Calculated properties

With DFT (PBE), we obtain for L12 Ni3Pd in Pm-3m, cubic a volume per atom of 12.1 Å3/atom.
With PET-OMat-S (machine-learned potential), we obtain for Si2CGe in Cm a volume per atom of 15.4 Å3/atom.
With PET-MAD-S 1.6 (machine-learned potential), we obtain for AgIn in Pm, monoclinic a volume per atom of 20.8 Å3/atom.
Calculations on PtSiS in P2_13, cubic with MACE-MPA-0 (machine-learned potential) yield a volume per atom of 16.7 Å3/atom.
Calculations on MgHgGeSe4 in C2, monoclinic with optB88-vdW yield a volume per atom of 27.6 Å3/atom.
Calculations on ordered Sn0.5Si0.5O2 in P321, trigonal with rigid-ion Morse (force field) yield a volume per atom of 20.2 Å3/atom.
Calculations on ordered CdSe0.75Te0.25 in Pmm2, orthorhombic with AM05 yield a volume per atom of 30.1 Å3/atom.
Calculations on corundum V2O3 in R-3c with DFT (PBEsol) yield a volume per atom of 9.4 Å3/atom. Experimentally, it has a volume of 9.86 Å³/atom (diffraction).
Calculations on B2 FeCo in Pm-3m, cubic with r2SCAN meta-GGA yield a volume per atom of 11.4 Å3/atom. When it is measured, the volume is 11.66 Å³/atom (diffraction).
Calculations on lead zirconium oxide (PbZrO3) in P4mm, tetragonal with SevenNet-0 (machine-learned potential) yield a volume per atom of 15.2 Å3/atom. In the lab, PbZrO3 (Pbam) shows a volume of 14.27 Å³/atom (100 K, diffraction).
With DFT (PBEsol), we obtain for ordered In0.75Ga0.25P0.25Sb0.75 in Pmm2, orthorhombic a volume per atom of 30.6 Å3/atom.
Calculations on ScAlIn2O6 in R3, rhombohedral with DFT (PBEsol) yield a volume per atom of 11.3 Å3/atom.
Calculations on Cu2Sb-type manganese aluminum germanide in P4/nmm, tetragonal with SevenNet-l3i5 (machine-learned potential) yield a volume per atom of 14.9 Å3/atom. When it is measured, the volume is 15.15 Å³/atom (diffraction).
With DFT (PBEsol), we obtain for ZrSiSe in P4/nmm a volume per atom of 17.9 Å3/atom. As measured, ZrSiSe (P4/nmm) has a volume of 18.30 Å³/atom (diffraction).
Calculations on Cd3Hg3S3TeSe2 in P31m, trigonal with PET-OMAD-S+D3(BJ) (machine-learned potential) yield a volume per atom of 26.7 Å3/atom.
With DFT-LDA, we obtain for 1T-tantalum disulphide a volume per atom of 17.6 Å3/atom. As measured, TaS2 (Fmm2) has a volume of 35.06 Å³/atom (diffraction).
Calculations on silver(I) nitrite (AgNO2) in Imm2, orthorhombic with rVV10 yield a volume per atom of 13.6 Å3/atom. As measured, AgNO2 (Imm2) has a volume of 14.10 Å³/atom (diffraction).
With DFT (PBEsol), we obtain for CuAlTe2 in R-3m a volume per atom of 21.7 Å3/atom.
Calculations on niningerite (magnesium monosulfide) with SCAN yield a volume per atom of 17.4 Å3/atom. Experiment gives it a volume of 17.61 Å³/atom (diffraction).
With PET-MAD-S 1.6 (machine-learned potential), we obtain for Ga2NAs in P3m1, trigonal a volume per atom of 16.7 Å3/atom.
Calculations on α-quartz silicon(IV) oxide in P3_221, trigonal with BKS (force field) yield a volume per atom of 12.7 Å3/atom. When SiO2 (P3221) is measured, the volume is 12.58 Å³/atom (diffraction).
With SevenNet-l3i5 (machine-learned potential), we obtain for LiGeNbO5 in Pnma, orthorhombic a volume per atom of 12.8 Å3/atom. As measured, it has a volume of 12.18 Å³/atom (diffraction).
With PET-OMat-S (machine-learned potential), we obtain for trilithium antimonide (Li3Sb) in Fm-3m, cubic a volume per atom of 17.6 Å3/atom. As measured, it has a volume of 17.75 Å³/atom (diffraction).
Calculations on MnPdTe2 in P-3m1, trigonal with DFT (PBEsol) yield a volume per atom of 21.0 Å3/atom.
Calculations on titanium(III) nitride (TiN) in P-6m2, hexagonal with DFT (PBEsol) yield a volume per atom of 9.5 Å3/atom. Experimentally, TiN (Fm-3m) has a volume of 9.51 Å³/atom (diffraction).
Calculations on K2BiNbO6 in Fm-3m, cubic with MACE-MPA-0+D3(BJ) (machine-learned potential) yield a volume per atom of 14.1 Å3/atom.
Calculations on HfSi2GeO8 in P-1, triclinic with MACE-MPA-0+D3(BJ) (machine-learned potential) yield a volume per atom of 9.3 Å3/atom.
Calculations on NbMo in Cmmm, orthorhombic with DFT (PBE) yield a volume per atom of 16.8 Å3/atom.
Calculations on Li4H8O4Br3Cl in Pm with DFT (PBEsol) yield a volume per atom of 11.9 Å3/atom.
Calculations on Tl3AsSeS2 in Cm with DFT (PBEsol) yield a volume per atom of 26.5 Å3/atom.
Calculations on ordered Mg0.25Cd0.25Zn0.5O in P2/m, monoclinic with DFT (PBEsol) yield a volume per atom of 10.6 Å3/atom.
Calculations on B1 cadmium(II) sulfide with DFT (PBEsol) yield a volume per atom of 19.6 Å3/atom. In experiments on CdS (F-43m), the volume is 24.81 Å³/atom (diffraction).